Simulation summary

Compound  Space group  Case  Method  Remark  Result  lab value
rhombohedral ScTlSe2  #166  ε_[0001] = -2.4%, uniaxial  PBEsol  -  volume 24.8 Å³/atom  -
rock-salt tin monophosphide  #225  -  LDA  -  formation energy per atom -0.07 eV/atom  -
tetragonal HgBa2Ca2Mn3O8  #123  -  PBEsol  -  magnetic moment per atom 0.66 μB per atom  -
orthorhombic GeSiO4  #65  ε_[100] = +2.4%, uniaxial  GW (G₀W₀@PBE)  -  calculated band gap E_g 4.91 eV  -
orthorhombic ScInGaN3  #44  -  LDA  -  calculated direct band gap 1.427 eV  -
tetragonal Mn3Al  #139  -  revPBE  -  magnetic moment per atom 0.43 μB per atom  -
zinc-blende ZnS  #216  ε_[111] = -2%, uniaxial  PET-MAD-S 1.6 (machine-learned potential)  without LO-TO splitting  top zone-centre optical mode 284 1/cm  unstrained ZnS (F-43m): highest zone-centre phonon = 277.5 cm⁻¹ (16 K, Raman scattering)
monoclinic SnGeSi4N8  #6  -  GFN1-xTB (tight binding)  -  volume 11.9 Å³/atom  -
chalcopyrite copper gallium diselenide  -  ε_[001] = +0.5%, uniaxial  PBEsol  without LO-TO splitting  top zone-centre optical mode 244 1/cm  unstrained CuGaSe2 (chalcopyrite, I-42d): highest zone-centre phonon = 273 cm⁻¹ (single crystal, E mode, Raman)
Hg-1223 (HgBa2Ca2Cu3O8)  -  ε = +2.4% along [100], all other strain components zero  MACE-MPA-0 (machine-learned potential)  -  ΔE vs. the undeformed cell 4.805 meV/atom; longitudinal stress in uniaxial tension (+) or compression (−) 4.034 GPa  -
orthorhombic CoPtGeSi  #25  -  PET-OMat-S (machine-learned potential)  -  formation energy per atom -0.30 eV/atom  -
hexagonal Sn3Ge3N8  #174  ε_[1-100] = +2%, uniaxial  PBEsol  doubtful: the differences between the cells may be largely numerical noise or rounding  CBM effective mass 0.16 m_e  -
orthorhombic Ta3NbN4  #25  -  PET-OMat-S (machine-learned potential)  -  formation energy per atom -1.19 eV/atom  -
beta-lithium sulfate  -  ε_[010] = -3%, uniaxial  PBE  -  ΔE vs. the undeformed cell 2.245 meV/atom; longitudinal stress in uniaxial tension (+) or compression (−) -1.708 GPa  -
ZrPdSn  F-43m  +1.5% biaxial strain in the (111) plane  r2SCAN  -  ΔE vs. the undeformed cell 7.026 meV/atom; avg. in-plane stress (+ = tension) 3.450 GPa  -
trigonal SiGe  #156  under biaxial strain of +2% in the (10-10) plane  GFN1-xTB (tight binding)  -  ΔE vs. the undeformed cell 8.206 meV/atom; avg. in-plane stress (+ = tension) 2.770 GPa  -